Within r2SCAN+rVV10, Br$_{2}$Cl$_{3}$CsMn (Imma, no. 74) is found to have an atomic volume of 31 Å^3/atom.
Be$_{2}$CrF$_{6}$ (C2/c, no. 15) was studied in r2SCAN+rVV10, where its atomic volume equals 11 Å^3/atom.
CoKNiTe$_{2}$ (I$\bar{4}$m2, no. 119) was studied in r²SCAN, where its atomic volume equals 24 Å^3/atom.
BiNa$_{2}$Rb (Fm$\bar{3}$m, no. 225) was studied in r²SCAN, where its atomic volume equals 32 Å^3/atom.
Within HSE, Rb2HgF4 (I4/mmm) is found to have an atomic volume of 21 Å^3/atom.
Within HSE, AgBa2O3 (Immm) is found to have an atomic volume of 18 Å^3/atom.
AlCuS$_{2}$ (F$\bar{4}$3m, no. 216) was studied in r²SCAN, where its atomic volume equals 18 Å^3/atom. In experiments on AlCuS2 (I-42d), the volume is 18.57 Å³/atom (diffraction).
F$_{3}$O$_{3}$PTe (P4$_{1}$, no. 76) was studied in r²SCAN, where its atomic volume equals 18 Å^3/atom.
Within r2SCAN+U, Mn$_{2}$O$_{6}$Rh (C2/m, no. 12) is found to have an atomic volume of 10 Å^3/atom.
Within r²SCAN, Co$_{3}$Ni (P6$_{3}$/mmc, no. 194) is found to have an atomic volume of 11 Å^3/atom.
Within r²SCAN, La4Y8Pd2In3 (I4/mmm) is found to have an atomic volume of 30 Å^3/atom.
NaO$_{4}$PZn (Cmcm, no. 63) was studied in r²SCAN, where its atomic volume equals 12 Å^3/atom. Experimentally, NaO4PZn (P21/c) has a volume of 12.75 Å³/atom (diffraction).
Y2HgS4 (Fd-3m) was studied in r²SCAN, where its atomic volume equals 26 Å^3/atom.
Y3C4S (Immm) was studied in r²SCAN, where its atomic volume equals 16 Å^3/atom.
Within GGA-PBE, Cs$_{5}$NaS$_{2}$ (I4/mcm, no. 140) is found to have an atomic volume of 58 Å^3/atom.
Be$_{3}$F$_{2}$O$_{2}$ (P$\bar{4}$m2, no. 115) was studied in r2SCAN+rVV10, where its atomic volume equals 8 Å^3/atom.
Within r²SCAN, Be$_{3}$GaSc$_{2}$ (R$\bar{3}$m, no. 166) is found to have an atomic volume of 14 Å^3/atom.
BaBiHgK (F$\bar{4}$3m, no. 216) was studied in HSE, where its atomic volume equals 38 Å^3/atom.
Within r²SCAN, NaGaH3 (P21/c) is found to have an atomic volume of 13 Å^3/atom.
Within r²SCAN, Ba$_{2}$O$_{5}$Sc$_{2}$ (I4$_{1}$22, no. 98) is found to have an atomic volume of 16 Å^3/atom.
Y2Cu2In (P4/mbm) was studied in r²SCAN, where its atomic volume equals 21 Å^3/atom.
Within r²SCAN, Cu$_{2}$ILiO$_{6}$ (C2/m, no. 12) is found to have an atomic volume of 13 Å^3/atom.
CaKP (P4/nmm, no. 129) was studied in HSE, where its atomic volume equals 31 Å^3/atom.
Within r²SCAN, As$_{6}$Ir$_{7}$Sc$_{4}$ (Im$\bar{3}$m, no. 229) is found to have an atomic volume of 16 Å^3/atom.